Cd2SnGeP4 (space group I-4)
functional: HSEsol
remark: without LO-TO splitting
highest phonon wavenumber at q = 0 (without LO–TO splitting): 385 1/cm

ZnSrO2 (space group Pnma)
functional: r2SCAN
remark: without LO-TO splitting
highest phonon wavenumber at q = 0 (without LO–TO splitting): 645 1/cm

RaGe7N10 (space group Pc)
functional: r2SCAN
remark: without LO-TO splitting
highest phonon wavenumber at q = 0 (without LO–TO splitting): 986 1/cm

Ba2PbCeO6 (space group R-3)
functional: HSE06
remark: without LO-TO splitting
highest phonon wavenumber at q = 0 (without LO–TO splitting): 689 1/cm

MgCaF4 (space group P2_1/c)
functional: r2SCAN
remark: without LO-TO splitting
highest phonon wavenumber at q = 0 (without LO–TO splitting): 502 1/cm

Ca4FeAl5Si6O26H2 (space group Pm)
functional: r2SCAN+U
remark: without LO-TO splitting
highest phonon wavenumber at q = 0 (without LO–TO splitting): 3511 1/cm

Ca3Al2O6 (space group R-3)
functional: PBE0
remark: without LO-TO splitting
highest phonon wavenumber at q = 0 (without LO–TO splitting): 909 1/cm

CoSr2Si2O7 (space group P-42_1m)
functional: r2SCAN+U
remark: without LO-TO splitting
highest phonon wavenumber at q = 0 (without LO–TO splitting): 1010 1/cm

Al2Sr3O6 (space group I4/mmm)
functional: PBE0
remark: without LO-TO splitting
highest phonon wavenumber at q = 0 (without LO–TO splitting): 748 1/cm

scheelite-type WBaO4 (space group I4_1/a)
functional: B3LYP
remark: without LO-TO splitting
highest phonon wavenumber at q = 0 (without LO–TO splitting): 937 1/cm
experiment: highest zone-centre phonon 925 cm⁻¹ (spontaneous Raman)

ordered Hf0.5Zr0.5O2 (space group P2_1)
functional: r2SCAN
remark: without LO-TO splitting
highest phonon wavenumber at q = 0 (without LO–TO splitting): 733 1/cm

ordered Mg0.5Hg0.5O (space group R-3m)
functional: HSEsol
remark: without LO-TO splitting
highest phonon wavenumber at q = 0 (without LO–TO splitting): 717 1/cm